{"compound": "(1 1 0) Al1 Ca2 Ge1 O6 surface", "space_group": "Fm3̄m", "method": "r²SCAN+rVV10", "surface energy per unit area [J/m2]": 1.69}
{"compound": "Al2 Fe1 Mn1", "space_group": "Pmmm", "method": "DFT (r2SCAN)", "mass density [g/cm^3]": 5.17, "energy above the lowest-energy combination of other phases [meV per atom]": 29, "cohesion energy [eV per atom]": 4.04, "electronic density of states at the Fermi level N(EF) [per eV per atom]": 0.40}
{"compound": "Na4Eu(CN2)3", "space_group": "Im-3m", "method": "DFT (r2SCAN)", "V/N [Å³/atom]": 14.3}
{"compound": "YTaNb2O6", "space_group": "Cmcm", "method": "DFT (r2SCAN)", "shear elastic modulus [GPa]": 113, "Young's modulus E [GPa]": 279}
{"compound": "rock salt indium nitride", "space_group": "Fm3̄m", "method": "hybrid DFT (HSE06)", "V/N [Å³/atom]": 12.5, "observed": "InN (P63mc): volume 15.39 Å³/atom (diffraction)"}
{"compound": "Ge4 S1 Se3", "space_group": "R3m", "method": "hybrid DFT (HSE06)", "computed bandgap energy [eV]": 0.27, "observed": "GeS0.25Se0.75 (alloy, Pnma): band gap 1.27 eV (nanostructure, diffuse reflectance)"}
{"compound": "SnMoO4", "space_group": "C2/c", "method": "r²SCAN+U", "formation energy [eV per atom]": -1.76}
{"compound": "(213̄0) Al3 Ir1 Ta2 surface", "space_group": "P6₃/mmc", "method": "DFT-PBEsol", "surface energy per unit area [J/m2]": 2.28}
{"compound": "LaInTe", "space_group": "P4/nmm", "system": "(001) surface", "method": "r²SCAN+rVV10", "surface energy per unit area [J/m2]": 0.55}
{"compound": "Cs1 Er1 O2", "space_group": "Pbca", "method": "hybrid DFT (HSE06)", "remark": "4f levels left out", "computed bandgap energy [eV]": 4.79}
{"compound": "N1 Na2", "space_group": "Imm2", "method": "a learned potential, harmonic, on a structure that the potential relaxed and DFT didn't", "lowest zone-center optical phonon frequency (MLIP, imaginary shown as negative) [cm^-1]": -20, "ω_max(Γ) (MLIP, no LO-TO splitting) [cm^-1]": 1924, "lowest phonon frequency at cell-doubling wavevectors from a machine-learning potential (negative if imaginary) [cm^-1]": -136, "largest imaginary phonon frequency from a machine-learning potential (given as negative, 0 if none) [cm^-1]": -136, "MLIP maximum phonon frequency [cm^-1]": 1928}
{"compound": "O4 Sr1 V2", "space_group": "P2₁/c", "system": "element: Sr", "method": "a learned potential, harmonic, on a structure that the potential relaxed and DFT didn't", "lowest zone-center optical phonon frequency (MLIP, imaginary shown as negative) [cm^-1]": 98, "ω_max(Γ) (MLIP, no LO-TO splitting) [cm^-1]": 652, "lowest phonon frequency at cell-doubling wavevectors from a machine-learning potential (negative if imaginary) [cm^-1]": 64, "largest imaginary phonon frequency from a machine-learning potential (given as negative, 0 if none) [cm^-1]": 0, "MLIP maximum phonon frequency [cm^-1]": 652, "mean phonon frequency ⟨ω⟩ (MLIP) [cm^-1]": 357}
{"compound": "Ca1 Ge1 Sc1", "space_group": "Pnma", "method": "DFT (r2SCAN)", "magnetic moment per atom [Bohr magnetons per atom]": 0.33}
{"compound": "Co2 Ni2 Si5 Zn1", "space_group": "P3̄m1", "method": "DFT-PBEsol", "compression modulus [GPa]": 184}
{"compound": "Au1 Na2 Sb1", "space_group": "Cmcm", "method": "r²SCAN+rVV10", "shear elastic modulus [GPa]": 16, "Young's modulus E [GPa]": 41}
{"compound": "As2 Pb1 Te4", "space_group": "P2₁/m", "method": "hybrid DFT (HSE06)", "computed bandgap energy [eV]": 0.76}
{"compound": "Pb2 S1 Se1", "space_group": "R3̄m", "system": "temperature: 900, bands: hse06, carriers: holes, doping: 19", "method": "perturbation theory (r²SCAN)", "electronic relative permittivity εel provided to AMSET": 15.9}
{"compound": "baddeleyite-type titanium dioxide", "space_group": "P2₁/c", "method": "G0W0 from r²SCAN, before the exciton", "one-shot GW bandgap before subtracting the exciton binding energy [eV]": 3.89}
{"compound": "Ge1 Mg2 Te4", "space_group": "I4̄2m", "method": "hybrid DFT (HSE06)", "computed bandgap energy [eV]": 1.69}
{"compound": "KTlSe", "space_group": "P21/m", "method": "DD-r²SCANH with spin-orbit coupling", "offset of the lowest direct gap above the band gap computed with DD-r²SCANH [eV]": 0.19}
{"compound": "Mg4 S1 Se3", "space_group": "R3m", "method": "HSE06 with spin-orbit coupling where it matters, over all directions", "conduction-band effective mass [m_0]": 0.47}
{"compound": "Pt2Be2Tl", "space_group": "I4/mmm", "method": "DFT (r2SCAN)", "V/N [Å³/atom]": 16.2}
{"compound": "O7 Pm2 Si2", "space_group": "P2₁/c", "method": "DFT (r2SCAN)", "remark": "4f moments left out", "magnetic moment per atom [Bohr magnetons per atom]": 0.00}
{"compound": "B12 C2 Mg1", "space_group": "Imma", "system": "temperature: 300", "method": "DFT (r2SCAN)", "lattice thermal conductivity κL in the c direction at 300 K from the phonon BTE with the r2SCAN functional [W m-1 K-1]": 47.44, "lattice thermal conductivity enhancement on isotopic purification at 300 K (r2SCAN) [%]": 15.7}